DFT results

Measurements on GaSe (P63/mmc) find a band gap of 2.0 eV. We ran DFT-r2SCAN on β-GaSe in P63/mmc and found that its calculated VBM–CBM gap is 1.35 eV. Measurements on Cs2O (R-3m) find a band gap of 2.0 eV (n-type). We ran DFT-HSE06 on the (11-20) surface of Cs2O in R-3m (slab thickness = 10.7 Å) and found that its calculated VBM–CBM gap is 1.36 eV. We ran HSE06@PBE on ordered Al0.75Ga0.25Te0.25Se0.375S0.375 in P3m1 and found that its calculated VBM–CBM gap is 1.40 eV. Experimentally, Mg0.5Zn0.5O (alloy) has a band gap of 4.5 eV (film, metastable solid solution). We ran HSE06@PBE on the (11-20) surface of ordered Mg0.5Zn0.5O in P3m1 (slab thickness = 4.9 Å) and found that its calculated VBM–CBM gap is 3.94 eV. We ran DFT-r2SCAN on the (10-10) surface of C14 W2Ni3Si (slab thickness = 8.2 Å) and found that its calculated VBM–CBM gap is 0.00 eV. Measurements on SrRu2As2 (I4/mmm) find a band gap of 0 eV (a metal, no gap). We ran DFT-PBE on SrRu2As2 in I4/mmm and found that its calculated VBM–CBM gap is 0.00 eV. As measured, TeO2 (P41212) has an optical gap of 3.69 eV (from a Tauc plot for an indirect gap, at room temperature, by diffuse reflectance, on a powder). When the (001) surface of gamma-TeO2 (slab thickness = 8.8 Å) is calculated with HSE06@PBE, the calculated VBM–CBM gap is 4.13 eV. We ran DFT-HSE06 on Sc3Al2InN6 in Cm and found that its calculated VBM–CBM gap is 2.40 eV. We ran DFT-PBE on the (10-11) surface of NbCo6Ge6 in P6/mmm (slab thickness = 11.2 Å) and found that its calculated VBM–CBM gap is 0.00 eV. We ran DFT-PBE on the (100) surface of HfVO4 in Cmmm (slab thickness = 6.5 Å) and found that its calculated VBM–CBM gap is 0.57 eV. We ran DFT (LDA) on SnPbGe2 in Pmn21 and found that its calculated VBM–CBM gap is 0.00 eV. We ran HSE06@PBE on the (10-10) surface of Ga3Al3As2PSb3 in P31m (slab thickness = 6.3 Å) and found that its calculated VBM–CBM gap is 0.94 eV. We ran HSE06@PBE on ordered Al0.5In0.5I3O9 in P3 and found that its calculated VBM–CBM gap is 4.74 eV. We ran PBEsol0 on BaSrNiWO6 in F-43m and found that its calculated VBM–CBM gap is 4.67 eV. We ran HSE06@PBE on BiSb3Se3Te3 in Pm (remark: doubtful: the gap is so narrow that the bands may be crossed or inverted) and found that its calculated VBM–CBM gap is 0.13 eV. We ran DFT-PBE on the (100) surface of TiVGe2 in Imm2 (9.5 Å film) and found that its calculated VBM–CBM gap is 0.00 eV.